{"formula": "Co9Ti3Si16B2O50", "sg": "P1", "xc": "r2SCAN+U+rVV10", "calculated band gap [eV]": 1.81}
{"formula": "Pt₄AgAu", "sg": "C2/m", "xc": "DFT-r2SCAN", "formation energy per atom [eV per atom]": -0.01}
{"formula": "Nb₁₀S₁₆F₃", "sg": "R3m", "xc": "r2SCAN+rVV10", "calculated band gap [eV]": 0.00}
{"formula": "Na₂CdSiS₄", "sg": "I4̄2m", "xc": "DFT-HSE06", "calculated smallest valence-to-conduction band separation at the same k-point [eV]": 3.54, "calculated fundamental gap including spin–orbit effects [eV]": 2.95, "mass per unit volume [g/cm^3]": 2.69, "energy above the convex hull of competing phases [meV per atom]": 51}
{"formula": "Ca2Ge3", "sg": "P21/m", "xc": "DFT-r2SCAN", "formation energy per atom [eV per atom]": -0.63}
{"formula": "InSeS", "sg": "P21/c", "xc": "DFT-HSE06", "calculated smallest valence-to-conduction band separation at the same k-point [eV]": 2.41, "calculated fundamental gap including spin–orbit effects [eV]": 2.08}
{"formula": "Ba₂C₃", "sg": "C2/m", "case": "(001) surface plane", "xc": "r2SCAN+rVV10", "valence band maximum below the vacuum level [eV]": 1.55}
{"formula": "In2AlAs3", "sg": "C2221", "xc": "r2SCAN+rVV10", "magnetic moment [μ_B/atom]": 0.00}
{"formula": "FePt", "sg": "I4₁/amd", "case": "(213) surface plane", "xc": "DFT-r2SCAN", "specific surface energy [J m⁻²]": 1.89}
{"formula": "Na₃Ti₁₄N₁₈", "sg": "P3̄1m", "xc": "DFT-r2SCAN", "mass per unit volume [g/cm^3]": 4.60, "energy above the convex hull of competing phases [meV per atom]": 13, "energy of cohesion [eV per atom]": 6.10, "density of states at the Fermi level [per eV per atom]": 0.25}
{"formula": "Ca₂CdO₃", "sg": "C2/m", "case": "start: r²SCAN", "xc": "GW (G₀W₀@r2SCAN)", "calculated band gap [eV]": 4.35}
{"formula": "LiFeVO₄", "sg": "Imma", "xc": "r2SCAN+U", "formation energy per atom [eV per atom]": -2.16}
{"formula": "CdZn(NH₂)F₃", "sg": "Cmc2₁", "xc": "DFT-HSE06", "calculated band gap [eV]": 4.09}
{"formula": "Ag₂CdSiTeS₃", "sg": "Cm", "xc": "G₀W₀@r2SCAN", "calculated minimum direct gap minus fundamental gap from G0W0, excluding exciton binding [eV]": 0.19}
{"formula": "Li₅Hf₁₃N₁₆", "sg": "P2/m", "case": "(001) surface plane, slab: large", "xc": "RPBE", "DFT-RPBE CO adsorption energy [eV]": -0.34}
{"formula": "NaNb₄C₃As₂", "sg": "R3̄m", "xc": "DFT-r2SCAN", "magnetic moment [μ_B/atom]": 0.00}
{"formula": "OsInGaAl", "sg": "Pmn2₁", "xc": "r2SCAN+rVV10", "compression modulus [GPa]": 127}
{"formula": "MoGa₂", "sg": "Cmcm", "xc": "r2SCAN+rVV10", "mass per unit volume [g/cm^3]": 8.72, "energy above the convex hull of competing phases [meV per atom]": -29, "energy of cohesion [eV per atom]": 4.22, "density of states at the Fermi level [per eV per atom]": 0.28}
{"formula": "P₂O₃", "sg": "P2₁", "xc": "r2SCAN+rVV10", "magnetic moment [μ_B/atom]": 0.00}
{"formula": "MnFeSi", "sg": "P6̄2m", "xc": "DFT-r2SCAN", "magnetic moment [μ_B/atom]": 1.66}
{"formula": "In₅Ga₂N₇", "sg": "P2₁", "xc": "DFT-r2SCAN", "magnetic moment [μ_B/atom]": 0.00}
{"formula": "NiPt₂Sn₆", "sg": "P3̄m1", "case": "(0001) surface plane", "xc": "RPBE", "remark": "on (0001), nearest to Pt and Sn", "dissociative chemisorption energy of CH₄ with fragments on neighbouring sites at the RPBE level [eV]": 0.97}
{"formula": "Gd₂Cr₃O₁₂", "sg": "Fddd", "xc": "DFT-HSE06", "calculated smallest valence-to-conduction band separation at the same k-point [eV]": 3.40}
{"formula": "SrZnO₂", "sg": "P3₁21", "xc": "DFT-HSE06", "calculated smallest valence-to-conduction band separation at the same k-point [eV]": 3.85, "calculated fundamental gap including spin–orbit effects [eV]": 3.85, "observed": "SrZnO2 (Pnma): band gap 3.95 eV (nanostructure, optical absorption edge)"}
{"formula": "ScI₂", "sg": "P3̄m1", "xc": "r2SCAN+D4", "compression modulus [GPa]": 16}
{"formula": "Ho₂Pt", "sg": "I4/mcm", "case": "(312) surface plane, differently terminated", "xc": "DFT-r2SCAN", "specific surface energy [J m⁻²]": 0.99}
{"formula": "ZnIn₂Se₂S₂", "sg": "F4̄3m", "xc": "DFT-r2SCAN", "volume per atom [A^3/atom]": 23.2}
{"formula": "Ir₄GeSb₃", "sg": "P2₁/m", "xc": "DFT-r2SCAN", "mass per unit volume [g/cm^3]": 13.52, "energy of cohesion [eV per atom]": 5.24, "density of states at the Fermi level [per eV per atom]": 0.35}
{"formula": "Cs2AuH2", "sg": "I4/mmm", "xc": "r2SCAN+rVV10", "calculated band gap [eV]": 0.00}
{"formula": "LuZrGa₄", "sg": "I4̄m2", "xc": "DFT-r2SCAN", "compression modulus [GPa]": 90}
{"formula": "BaIrGe₃", "sg": "I4mm", "case": "neutral Va_Ba, Ba-rich conditions", "xc": "DFT-r2SCAN", "formation energy E_f [eV]": 4.03}
{"formula": "Cs₆W₂O₉", "sg": "I4/m", "xc": "DFT-r2SCAN", "calculated band gap [eV]": 2.43}